DFT results

When α-MnAs in P63/mmc is calculated with DFT (r2SCAN), the volume is 17.4 Å³ per atom. As measured, MnAs (Pnma) has a volume of 16.73 Å³/atom (diffraction).
When Li₃NiO₃ in Pnnm is calculated with r2SCAN+U, the volume is 9.6 Å³ per atom.
When BaYSi₄N₇ in P6₃mc is calculated with r2SCAN+rVV10, the volume is 12.0 Å³ per atom. Experiment gives it a volume of 11.84 Å³/atom (diffraction).
We ran r2SCAN+rVV10 on NaMn₃Te₆ in P3̄m1 and found that its volume is 26.2 Å³ per atom.
When silver thiophosphate in Pmn2₁ is calculated with hybrid DFT (HSE06), the volume is 22.0 Å³ per atom. In experiments on Ag3PS4 (Pmn21), the volume is 21.32 Å³/atom (diffraction).
We ran DFT (r2SCAN) on Ti₁₀Ga₃Sb₃ in P6̄2m and found that its volume is 17.5 Å³ per atom.
When Sr3Nb5O15 in P4/mbm is calculated with DFT (r2SCAN), the volume is 13.3 Å³ per atom.
We ran DFT (PBEsol) on Fe₅Co₃ in Im3̄m and found that its volume is 11.0 Å³ per atom.
We ran r2SCAN+rVV10 on Fr₂K₄Co₂O₅ in P4₂/mnm and found that its volume is 20.6 Å³ per atom.
We ran DFT (r2SCAN) on Mg2SnGeP4 in I-4 and found that its volume is 23.5 Å³ per atom.
We ran DFT (r2SCAN) on Y3Cu4Ge4 in Immm and found that its volume is 17.5 Å³ per atom.
We ran DFT (r2SCAN) on CrOs₃ in Pm3̄m and found that its volume is 13.7 Å³ per atom.
When GeP₂S₆ in R3 is calculated with r2SCAN+rVV10, the volume is 21.2 Å³ per atom.
When Ti3WC4 in I4/mmm is calculated with DFT (r2SCAN), the volume is 10.1 Å³ per atom.
We ran DFT (r2SCAN) on Pd₂Au₃ in Cmcm and found that its volume is 16.5 Å³ per atom.
We ran DFT (r2SCAN) on Fe4Co5 in I4/mmm and found that its volume is 11.4 Å³ per atom.